thallium gallium aluminum antimonide (TlGa3Al2Sb6) in P3m1 by SevenNet-0 (machine-learned potential) → lowest zone-center optical phonon frequency (negative if imaginary) 18.83 cm^-1
intermetallic ZrCuAuZn in F-43m by DFT (PBEsol) → enthalpy of formation -0.36 eV atom⁻¹
Zn6S2Te3Se in P1 by DFT (r2SCAN) → calculated density 5.227 g cm⁻³, average distance from each atom to its closest neighbor 2.429 Å, a-axis length 7.086 Å, unit-cell parameter b 7.098 Å, unit cell dimension c 7.098 Å, mean bond length between the Zn site and its 4 nearest neighbours 2.515 Å
ordered SrSe0.5Te0.5 in P4/mmm by DFT (PBEsol) (remark: without LO-TO splitting) → highest phonon wavenumber at q = 0 (without LO–TO splitting) 154 cm^-1
calcium zinc sulfide (CaZn4S5) in I-4m2 by DFT (PBEsol) → mean atomic volume 21.1 Å³ per atom
Ba2SH2 in P-3m1 by DFT (LDA) → mean atomic volume 24.3 Å³ per atom
intermetallic SnAg4In3 in P-6m2 by PET-OMat-S (machine-learned potential) → mean atomic volume 22.3 Å³ per atom
intermetallic Ag2ZnIn in I-4m2 by DFT (PBEsol) → K0 92 GPa
TaMoCoPt in P-1 by DFT (LDA) → density of states within about 0.4 eV of the Fermi energy 0.767 states/eV per atom
indium gallium zinc oxide (InGaZnO4) in R3m, [1-100] axis strained by +1.5%, remaining dimensions unchanged by TASK → calculated min. direct gap 2.630 eV [experiment: unstrained InGaZnO4 (R-3m): band gap = 3.27 eV (powder, optical gap)]
Heusler ScCu2In by DFT (PBEsol) → lowest zone-center optical phonon frequency (negative if imaginary) 119.4 cm^-1
rubidium cobalt fluoride (RbCoF6) in R-3m, in the unit cell of RbIrF6 by SCAN+rVV10 → density of states within about 0.2 eV of the Fermi energy 0.903 states/eV per atom, spin polarization ratio near the Fermi energy -100 %, maximum site-projected spin moment 1.274 μ_B
lithium beryllium arsenide (LiBeAs) in P63mc by DFT (PBEsol) → calculated band-gap energy 1.28 eV
Ca3SeC3 in P-6m2 by DFT (r2SCAN) → hole effective mass (harmonic mean over directions) 0.675 m_e
indium gold antimonide (InAuSb2) in Pmm2, in the unit cell of InGaSb2 by PET-OMAD-S (machine-learned potential) (remark: doubtful: the cells may differ in a second way, such as a distortion that only some of them made, so their differences needn't come from the stated change) → lowest zone-center optical phonon frequency (negative if imaginary) 37.56 cm^-1
MgTiPt2 in P4/mmm by PET-OMat-S (machine-learned potential) → enthalpy of formation -0.89 eV atom⁻¹
rock-salt MgSe in Fm-3m, +2.4% uniaxial strain along [001] by PET-OMat-S (machine-learned potential) → strain energy 3.493 meV per atom, uniaxial normal stress (compression negative) 2.115 GPa
Ba4GeP in P4/mmm by DFT (PBEsol) (remark: without LO-TO splitting) → highest phonon wavenumber at q = 0 (without LO–TO splitting) 190 cm^-1
WRu3N4 in Cmm2 by hybrid DFT (HSE06) → enthalpy of formation 0.43 eV atom⁻¹
Mg2Zn5STe6 in R3m by LC-ωPBE+SOC → calculated band-gap energy 5.75 eV
stannite Cu2ZnSiTe4 in I-42m, at p = 3 GPa by PET-OMat-S (machine-learned potential) → mean atomic volume 25.9 Å³ per atom
yttrium indium selenide (YInSe3) in P3m1 by rev-vdW-DF2 → K0 33 GPa
Cu3NbS3Se in R3m by PBEsol+SOC → calculated min. direct gap 1.981 eV
intermetallic MgZnGaAl2 in I4mm by DFT (r2SCAN) → ρλ product along [001] 28.42 10⁻¹⁶ Ω m²